DFT results

DFT-PBEsol gives PtPb (space group P6_3/mmc, #194) (+1% biaxial strain in the (10-10) plane) a c-axis lattice parameter of 5.520 Å, a density of 15.21 g cm⁻³, a mean nearest-neighbour (NN) spacing of 2.795 Å, a minimum first-shell distance around Pt of 2.760 Å, a maximum first-shell bond length around platinum of 2.837 Å and an εzz (z normal to the (10-10) plane) of -1.261 %. Measurements on unstrained PtPb (anti-NiAs type, P63/mmc) find a = 4.258, c = 5.467 Å (298 K).
optB88-vdW predicts that LaOs3Pb2 (space group P6/mmm, #191) (at 3 GPa) has a DOS near EF (about ±0.2 eV) of 1.284 states/eV per atom.
SevenNet-0 (machine-learned potential) predicts that MnFePt6 (space group P4/mmm) has a bulk modulus K of 217 GPa.
optB88-vdW gives Hf3S4Se2 (space group P-3m1, #164) a computed min. direct gap of 1.348 eV.
EAM (force field) predicts that FePtNi2 (space group F-43m, #216) has a GH of 53.25 GPa, a VRH Young's modulus of 146.8 GPa, a single-crystal elastic constant C11 of 220.6 GPa, a single-crystal elastic constant C12 of 190.6 GPa, a single-crystal elastic constant C44 of 115.2 GPa and a ν_VRH of 0.378.
PBE+U predicts that KLiMn3O6 (space group C2) (at 12 GPa) has an electron effective mass m* of 2.05 m₀.
DFT (LDA) gives 1T-tantalum disulfide (space group P-3m1, #164) a bulk modulus K of 61 GPa.
vdW-DF2 predicts that Lu (space group P63/mmc) (at 2 GPa) has a volume per atom of 29 Å3/atom. Experiment gives Lu (P63/mmc) at ambient pressure a volume of 29.69 Å³/atom (diffraction).
DFT-PBE predicts that ordered Hf0.25Ti0.75N (space group Pm-3m, #221) (on the lattice of HfCr3N4) has a computed band-gap energy of 0.0 eV.
DFT-PBEsol gives AuMn2NiO4 (space group Pmmm, #47) a magnetization M of 1.1 μB/atom.
DFT-PBEsol predicts that Mn4GaAlB4 (space group Cmmm, #65) (+1% biaxial strain in the (010) plane) has a magnetization M of 0.1 μB/atom.
DFT-PBEsol gives Ga2AlSbAs2 (space group P3m1, #156) a formation enthalpy of -0.3 eV per atom.